Simulation summary

At the r2SCAN+U+rVV10 level, MnNbCl6 in P-31c shows a volume per atom of 25.2 Å3/atom.
At the DFT-r2SCAN level, F6 Mg1 Pt1 in R3̄ shows a volume per atom of 12.2 Å3/atom.
At the DFT-r2SCAN level, La8Hf15NbIr16 in P-4m2 shows a volume per atom of 22.3 Å3/atom.
At the DFT-r2SCAN level, ZnGaAsS in R3m shows a volume per atom of 21.3 Å3/atom.
Measurements on LaSi (Pnma) find a volume of 25.16 Å³/atom (diffraction). According to DFT-r2SCAN, FeB-type lanthanum monosilicide in Pnma has a volume per atom of 25.9 Å3/atom.
According to r2SCAN+rVV10, Mo2 O6 V1 in P4₂/mnm has a volume per atom of 10.6 Å3/atom.
At the DFT-r2SCAN level, Fe1 Ge5 Tc2 in P4̄n2 shows a volume per atom of 14.8 Å3/atom.
At the DFT-r2SCAN level, Ge1 Li2 N2 in I4̄2d shows a volume per atom of 10.0 Å3/atom.
At the DFT-r2SCAN level, Fe1 Pd4 in P4/mmm shows a volume per atom of 14.5 Å3/atom.
At the r2SCAN+rVV10 level, Be1 Hg1 S2 in I4̄2d shows a volume per atom of 19.0 Å3/atom.
At the DFT-r2SCAN level, As1 Cd1 P1 in I2₁2₁2₁ shows a volume per atom of 23.9 Å3/atom.
Measurements on CuSbS2 (Pnma) find a volume of 20.69 Å³/atom (diffraction). At the DFT-HSE06 level, copper antimony disulphide in Pnma shows a volume per atom of 23.4 Å3/atom.